Computed values

Ni₆Fe₃Se₄S₄ (R3m); GGA-PBE; volume 15.7 Å³ per atom
CsIBr (I4/mmm); r2SCANh; volume 50.1 Å³ per atom
Mn(OH)₃·H₂O (Pc); r2SCAN+rVV10; volume 7.0 Å³ per atom
chromium trifluoride (CrF₃) (I4₁32); constrained RPA (on PBEsol's bands without spin); repulsion U in the frontier d bands by constrained RPA 6.2 eV; Hund's coupling J in the frontier d bands by constrained RPA 0.51 eV; ratio U/W of the frontier d bands by constrained RPA 8.51; ratio of the cost of moving an electron between two ions to its orbitals' spread by hopping 11.18
HfV₂ (R-3m); GGA-PBE; energy of formation 0.02 eV per atom
W₅Os₃B₂C₅ (R3m), without spin polarization; r²SCAN; energy of formation -0.08 eV per atom
Ca₅Mn₄O₁₀ (C2); r2SCAN+U; calculated band gap 0.16 eV
LiScSe2 (Pm); r2SCAN+rVV10; energy of formation -1.80 eV per atom
Rb₃Cr₄F₁₂ (P1); r2SCAN+U; largest atomic moment 3.09 μB; magnetisation 0.62 T; lead of parallel spins over the best other order 4 meV per magnetic atom
ScZrN₂ (P4/mmm); GGA-PBEsol; net moment 0.00 μB per atom
Lu₂RhIn₈ (P4/mmm); r²SCAN; energy of formation -0.46 eV per atom
Li₂MnAuF₈ (P-1); r2SCAN+U+rVV10; calculated band gap 2.11 eV
LiGeSbO5 (P-1); r²SCAN; volume 11.7 Å³ per atom
ordered Cs₀.₈Rb₀.₂Au (I4/m); GGA-PBE; volume 50.0 Å³ per atom
SmMgZn₄ (F-43m); GGA-PBE; shear modulus 23 GPa; Young's modulus 60 GPa
CsSnCl₅ (P-1); r2SCAN+rVV10; net moment 0.00 μB per atom
Cs2CdO2 (I4/mmm); r²SCAN; energy of formation -1.20 eV per atom
ScMg₅Pt₆Sn₃ (P3m1); GGA-PBE; density 9.57 g/cm³; states at Fermi level 0.39 per eV per atom
SrCa₂F₆ (P-3m1); r²SCAN; electronic permittivity by r2SCAN 2.19
Cs₂LiVO₄ (I-4); HSE; calculated band gap 5.39 eV [experiment: Cs2LiVO4 (Cmc21): optical gap 3.7 eV (at an unstated temperature, by diffuse reflectance, on a polycrystalline sample)]
CsLi2TaS4 (I-42m); r²SCAN; net moment 0.00 μB per atom
Mn₃Pd₇O₂₀ (P2/m); r2SCAN+U (remark: the magnetic order is undecided); largest atomic moment 2.74 μB; magnetisation 0.31 T; lead of parallel spins over the best other order 0.0 meV per magnetic atom
Mn₂RhIn (I4/mmm); r²SCAN; net moment 0.00 μB per atom
CuCoO₃ (R-3); r2SCAN+rVV10; energy of formation -1.04 eV per atom